Simulation summary

Calculations on MgCu2Ge (space group Fm-3m, #225) (in the LiCu2Ge lattice) with DFT-PBEsol yield a density of states within about 0.2 eV of the Fermi level of 0.196 states/eV per atom and a mean Fermi velocity of 7.598 10⁵ m/s. Calculations on NbCo2Al (space group P4/mmm, #123) (in the NbRu2Al lattice) with DFT-PBE yield a density of states within about 0.2 eV of the Fermi level of 0.553 states/eV per atom, a mean Fermi velocity of 2.993 10⁵ m/s, a spin polarisation near the Fermi level of 76.27 % and a largest spin moment on one atom of 1.069 μB. Measurements on unstrained NbCo2Al (Fm-3m) find an ordered moment of 0.67 μB (for Co). With DFT (r2SCAN), we obtain for Zr2Ni (space group I4/mcm, #140) a density of states within about 0.2 eV of the Fermi level of 0.933 states/eV per atom, a Drude plasma energy (mean over directions) of 3.070 eV, a Drude plasma energy (in the basal plane) of 3.280 eV, a Drude plasma energy (along c) of 2.600 eV, a resistivity times mean free path, ρλ (mean over directions) of 14.47 10⁻¹⁶ Ω m² and a resistivity times mean free path, ρλ (in the basal plane) of 13.35 10⁻¹⁶ Ω m². Calculations on InAlNSb (space group R3m, #160) with DFT-PBEsol yield a density of states within about 0.2 eV of the Fermi level of 0.235 states/eV per atom, a Drude plasma energy (mean over directions) of 3.096 eV, a Drude plasma energy (in the basal plane) of 3.455 eV, a Drude plasma energy (along c) of 2.212 eV, a resistivity times mean free path, ρλ (mean over directions) of 33.02 10⁻¹⁶ Ω m² and a resistivity times mean free path, ρλ (in the basal plane) of 27.29 10⁻¹⁶ Ω m². With DFT-PBEsol, we obtain for NiAs-type SnCu (space group P6_3/mmc, #194) ([0001] axis strained by +2%, remaining dimensions unchanged) a density of states within about 0.2 eV of the Fermi level of 0.336 states/eV per atom, a mean Fermi velocity of 11.45 10⁵ m/s, a Drude plasma energy (mean over directions) of 8.125 eV, a Drude plasma energy (in the basal plane) of 8.428 eV, a Drude plasma energy (along c) of 7.481 eV and a resistivity times mean free path, ρλ (mean over directions) of 9.078 10⁻¹⁶ Ω m². With MS2, we obtain for YRh3Ga (space group Pm-3m, #221) a density of states within about 0.2 eV of the Fermi level of 0.926 states/eV per atom. With DFT-PBEsol, we obtain for Sc2Co (space group I4/mcm, #140) (in the Ta2Co lattice) a density of states within about 0.2 eV of the Fermi level of 1.216 states/eV per atom, a Drude plasma energy (mean over directions) of 3.468 eV, a Drude plasma energy (in the basal plane) of 3.789 eV, a Drude plasma energy (along c) of 2.714 eV, a resistivity times mean free path, ρλ (mean over directions) of 11.33 10⁻¹⁶ Ω m² and a resistivity times mean free path, ρλ (in the basal plane) of 9.813 10⁻¹⁶ Ω m². Calculations on WC-type molybdenum phosphide (+4.5% equibiaxial strain in (10-10)) with vdW-DF yield a density of states within about 0.2 eV of the Fermi level of 0.476 states/eV per atom, a mean Fermi velocity of 5.263 10⁵ m/s, a Drude plasma energy (mean over directions) of 4.865 eV, a resistivity times mean free path, ρλ (mean over directions) of 12.09 10⁻¹⁶ Ω m², an energy relative to the unstrained cell of 71.53 meV/atom and a mean in-plane stress, positive in tension of 15.64 GPa. With AM05, we obtain for hcp yttrium a density of states within about 0.2 eV of the Fermi level of 1.939 states/eV per atom. Calculations on CsCl-type BePd with DFT (r2SCAN) yield a density of states within about 0.2 eV of the Fermi level of 0.394 states/eV per atom, a mean Fermi velocity of 6.298 10⁵ m/s, a Drude plasma energy (mean over directions) of 7.297 eV and a resistivity times mean free path, ρλ (mean over directions) of 7.785 10⁻¹⁶ Ω m². Calculations on In3N2As (space group P3m1, #156) with DFT-PBEsol yield a density of states within about 0.2 eV of the Fermi level of 0.160 states/eV per atom, a Drude plasma energy (mean over directions) of 2.312 eV, a Drude plasma energy (in the basal plane) of 2.611 eV, a Drude plasma energy (along c) of 1.547 eV, a resistivity times mean free path, ρλ (mean over directions) of 49.11 10⁻¹⁶ Ω m² and a resistivity times mean free path, ρλ (in the basal plane) of 39.69 10⁻¹⁶ Ω m². Calculations on MoTaC2 (space group R3m) with DFT-PBEsol yield a density of states within about 0.2 eV of the Fermi level of 0.614 states/eV per atom, a mean Fermi velocity of 3.799 10⁵ m/s, a shear modulus (Hill average) of 49.26 GPa, a Young's modulus (Hill average) of 138.5 GPa, an elastic constant C11 of 314.2 GPa and an elastic constant C12 of 220.9 GPa. Calculations on W3Nb (space group Pm-3m, #221) with WC yield a density of states within about 0.2 eV of the Fermi level of 1.448 states/eV per atom and a mean Fermi velocity of 3.462 10⁵ m/s. Calculations on base-centered orthorhombic (BCO) nitinol with DFT-PBEsol yield a density of states within about 0.2 eV of the Fermi level of 0.669 states/eV per atom, a mean Fermi velocity of 2.119 10⁵ m/s, a Drude plasma energy (mean over directions) of 2.777 eV and a resistivity times mean free path, ρλ (mean over directions) of 21.45 10⁻¹⁶ Ω m². Calculations on GaAu (space group P4/nmm, #129) with DFT (LDA) yield a density of states within about 0.2 eV of the Fermi level of 0.289 states/eV per atom. With WC, we obtain for AuGa2 (space group Fm-3m) (-1.2% uniaxial strain along [001]) a density of states within about 0.2 eV of the Fermi level of 0.308 states/eV per atom, a mean Fermi velocity of 11.31 10⁵ m/s, an energy relative to the unstrained cell of 0.311 meV/atom and a uniaxial stress, positive in tension of -0.477 GPa.